First-principles data

Within DFT (r2SCAN), a sheet of TaSe2 is found to have a computed E_gap of 0.00 eV.
Within PBEsol0, ordered In₀.₈Al₀.₂P (R3m) is found to have a computed E_gap of 2.25 eV. Experimentally, In0.8Al0.2P (P63mc) has a band gap of 1.8 eV (nanostructure, 300 K, broad cathodoluminescence peak assigned to the shell).
PtPd₂ (Cmmm) was studied in DFT (PBE), where its computed E_gap equals 0.00 eV.
Within PW91, Ca2TiSiO6 (P4/mmm) (-2.25% uniaxial strain along [001], other dimensions held) is found to have a computed E_gap of 2.19 eV.
ordered Ga₀.₅In₀.₅N (P3m1) was studied in HSE06@PBE, where its computed E_gap equals 1.48 eV. As measured, Ga0.5In0.5N (alloy, wurtzite, P63mc) has a band gap of 1.75 eV (film, 295 K, optical absorption).
Within HSE06@PBE, Y2O3 (Pbcn) (on the lattice of In2O3) is found to have a computed E_gap of 6.32 eV. Measurements on unstrained Y2O3 (cubic, Ia-3) find a band gap of 5.6 eV.
cubic double perovskite Sr₂ZnMoO₆ (at 5 GPa) was studied in HSE06@PBE, where its computed E_gap equals 4.04 eV. Measurements on Sr2ZnMoO6 (I4/m) at ambient pressure find a band gap of 2.7 eV (powder, diffuse reflectance).
ordered In₀.₅Al₁.₅O₃ (Pm) was studied in DFT (PBE), where its computed E_gap equals 1.60 eV.
Within HSE06@PBE, ordered Pb₃CdS₁.₅Se₂.₅ (Pm) is found to have a computed E_gap of 0.93 eV.
Within DFT (PBE), ordered Ta₀.₅Nb₀.₅SbO₅ (Pm) is found to have a computed E_gap of 1.43 eV.
ordered Cd₀.₃₇₅Zn₀.₆₂₅S (P3m1) was studied in HSEsol, where its computed E_gap equals 2.20 eV.
Pt₃S₄Se₂ (P-3m1) (under biaxial strain of -1.5% in the (0001) plane) was studied in DFT-LDA (remark: doubtful: the gap is so narrow that the bands may be crossed or inverted), where its computed E_gap equals 0.08 eV.
Within DFT (PBEsol), Fe₃Al (P6₃/mmc) (at 12 GPa) is found to have a computed E_gap of 0.00 eV. Experimentally, Fe3Al (Fm-3m) at ambient pressure has a band gap of 0 eV (metallic, no gap).
Within PBE0@PBE, SnTeO₄ (Cmmm) (at 10 GPa) is found to have a computed E_gap of 2.13 eV.
CuSe (Pmmn) (on the lattice of CuTe) was studied in r2SCAN+rVV10, where its computed E_gap equals 0.00 eV.
Within DFT (PBEsol), Ag₆Cu₆Sn₃Sb (Pmm2) (under biaxial strain of -3% in the (001) plane) is found to have a computed E_gap of 0.00 eV.
Na₂HCl (R-3m) (under biaxial strain of -0.5% in the (10-10) plane) was studied in HSE06@PBE, where its computed E_gap equals 4.98 eV.
Within vdW-DF-cx, 2H delafossite CuInO₂ (+1.2% shear, axes [11-20] and [0001]) is found to have a computed E_gap of 0.23 eV.
HfMo₂ReS₈ (P3m1) (ε_[0001] = -1.5%, uniaxial) was studied in PBE+D3(BJ), where its computed E_gap equals 0.00 eV.
Sr2MnO4 (I4/mmm) was studied in DFT (PBE), where its computed E_gap equals 0.81 eV.
Within DFT (PBEsol), ordered In₀.₇₅Al₀.₂₅Bi (P3m1) is found to have a computed E_gap of 0.00 eV.
Within DFT (PBE), ordered Ba₀.₅Sr₀.₅HfO₃ (Fm-3m) (+1.6% (110) biaxial strain, out-of-plane dimension fixed) is found to have a computed E_gap of 3.68 eV.
pyrochlore Y₂Hf₂O₇ (Fd-3m) (at 8 GPa) was studied in HSE06@PBE, where its computed E_gap equals 4.81 eV.
Within DFT (PBEsol), a sheet of AlGaCuS4 is found to have a computed E_gap of 0.00 eV.